orthorhombic LaGaTeSe (Pmc2_1) was studied in PBEsol (remark: doubtful: the gap is so narrow that the bands may be inverted), where its directional harmonic mean hole mass ⟨1/mh*⟩⁻¹ equals 0.229 m_e.

Within r2SCAN+D3(BJ), K2PF5 (I4mm) is found to have a computed band-gap energy of 5.47 eV.

Within HSE06, TiAgB (Cmcm) is found to have a lowest zone-center optical phonon frequency (negative if imaginary) of 140.0 cm-1.

Within PET-OMAD-S+D3(BJ) (machine-learned potential), rhombohedral Mg3AlGaSe6 (R3m) (uniaxial strain ε = +1.5% along [1-100]) (remark: without LO-TO splitting) is found to have a top zone-centre optical mode of 366 cm-1.

Within mBEEF, Hf2SnSb3 (P-4m2) is found to have a density of states within about 0.2 eV of the Fermi energy of 0.322 states/eV per atom.

Within PBEsol, Cu3S2Se (R3m) is found to have a density of states within about 0.2 eV of the Fermi energy of 0.754 states/eV per atom, an isotropic shear modulus μ (Hill approximation) of 16.09 GPa, a modulus of elasticity (Hill average) of 45.56 GPa, an elastic constant C11 of 102.2 GPa, an elastic constant C12 of 78.29 GPa and an elastic constant C13 of 78.30 GPa.

hexagonal ZrOsSi (P-62m) (keeping the ZrOsGe lattice) was studied in HSE06, where its computed band-gap energy equals 0.00 eV. As measured, unstrained ZrOsSi (Pnma) has a band gap of 0 eV (a metal, no gap).

Within LDA, orthorhombic Pd2CuZn (Cmmm) is found to have a density of states within about 0.4 eV of the Fermi energy of 0.232 states/eV per atom.

Within PBEsol, monoclinic LaLuNb2O8 (Cm) (+1% isotropic strain within the (001) plane) is found to have an energy difference ΔE with respect to the unstrained lattice of 1.904 meV/atom and a half-trace of the in-plane stress tensor (compression negative) of 2.306 GPa.

Within HSE06, tetragonal V2Ir3In (P4/mmm) is found to have a formation energy from the elements of -0.47 eV atom⁻¹.

Within r2SCAN50, tetragonal BeSiAs2 (I-42d) (keeping the BeSiP2 lattice) is found to have a computed smallest direct gap of 3.350 eV.

tetragonal LiVPd2 (P4/mmm) was studied in PET-OMAD-S (machine-learned potential) (remark: without LO-TO splitting), where its top zone-centre optical mode equals 417 cm-1.

monoclinic Ca4PBiBr2 (P2/m) was studied in HISS, where its computed smallest direct gap equals 1.425 eV.

monoclinic Ba2SrPbTe4 (P2/m) was studied in r2SCAN (remark: without LO-TO splitting), where its top zone-centre optical mode equals 128 cm-1.

Within r2SCAN, hexagonal LaAlSi (P-6m2) is found to have a formation energy from the elements of -0.74 eV atom⁻¹.

Within MVS, cubic Li3Ga (Fm-3m) is found to have a density of states within about 0.2 eV of the Fermi energy of 0.367 states/eV per atom and an avg. Fermi velocity vF of 8.822 10⁵ m/s.